Computed values

We ran GGA-PBE on Ge substituting for Al in tetragonal Al₂AsP [P4̄m2, No. 115] (1 in 16) and found that its substitution energy is 1.89 eV.
In the lab, bulk BAs (zinc blende, F-43m) shows a smallest direct gap of 4.12 eV (300 K, spectroscopic ellipsometry). We ran rev-vdW-DF2 on a two-dimensional structure of trigonal boron arsenide (BAs) [P3m1, No. 156] (4 layers) and found that its calculated smallest direct gap is 0.546 eV.
When a neutral Ge vacancy in Sn2CGe [R3m] (28-atom cell) is calculated with GGA-PBEsol, the density of states within about 0.4 eV of the Fermi level is 0.214 states/eV per atom.
When orthorhombic Au₅Pt₃Sr₈As₈ [Amm2, No. 38] is calculated with r²SCAN (remark: doubtful: it includes the strain energy of another functional's geometry), the formation energy is -1.11 eV per atom.
When ZrSn2S6 [C2/m] is calculated with HSE06@PBE, the calculated band gap is 1.59 eV.
When a sheet of HfTiS4 [P2/m] (1 layer) is calculated with HSE, the ionization potential is 6.52 eV.
Measurements on Au (Fm-3m) find a mean surface energy of 1.41 J/m² (near melting point). When the (001) face of cubic gold (Au) [Fm3̄m, No. 225] (16.3 Å film) is calculated with revPBE (remark: doubtful: it includes the strain energy of another functional's geometry), the surface energy is 0.59 J/m².
We ran rev-vdW-DF2 on neutral antisite Cd on the Te sublattice (site 2 of 3) in monoclinic ZnCdSeTe [Cm, No. 8] (24-atom cell, from the pure elements) (remark: doubtful: it includes the strain energy of another functional's geometry) and found that its formation energy is 2.51 eV.
When the (110) face of L21 GaZrCo₂ (8.5 Å film) is calculated with r²SCAN, the net magnetic moment is 0.31 μB per atom.
We ran GGA-PBEsol on As substituting for C (site 2 of 3) in Ge5C3 [Cm] (16.7% As) and found that its density of states within about 0.4 eV of the Fermi level is 0.195 states/eV per atom.
When monoclinic BaPbSr₂HF₇ [Pm, No. 6] is calculated with LAK (remark: doubtful: it includes the strain energy of another functional's geometry), the formation energy is -3.47 eV per atom.
We ran GGA-PBEsol on the (010) surface of TiNbGe2 [Cmmm] (4.7 Å film) and found that its mean distance to the nearest neighbour is 2.607 Å, its distance between the film's outermost nuclei is 2.323 Å and its shortest distance between two atoms is 2.592 Å.
When Ni3Te2 [P21/m] is calculated with GGA-PBE, the density of states within about 0.2 eV of the Fermi level is 0.885 states/eV per atom.
We ran GGA-PBE on the (112̄0) face of hexagonal Ca₄Sb₂Se [P6̄m2, No. 187] (5.0 Å film) and found that its electron affinity is 1.53 eV.
Experiment gives PdSb (P63/mmc) a = 4.078, c = 5.592 Å (B8_1 (NiAs type)) and a density of 9.41 g/cm³ (sudburyite, X-ray density). We ran DFT-LDA on sudburyite (PdSb) [P63/mmc] and found that its lattice constant a is 4.063 Å, its lattice constant c is 5.531 Å, its density is 9.581 g/cm³, its mean distance to the nearest neighbour is 2.723 Å and its shortest distance between two atoms is 2.723 Å.
Experimentally, LaRbS2 (R-3m) has a band gap of 3.84 eV (doped, band edge in photoluminescence excitation). We ran HSE on a neutral vacancy on the S sublattice in rhombohedral LaRbS₂ [R3̄m, No. 166] (under -2% of biaxial strain in the (0001) plane, 28-atom cell) and found that its calculated widest gap near the Fermi level is 3.186 eV, its calculated gap between filled and empty levels is 0.260 eV and its largest spin moment on one atom is 0.001 μB.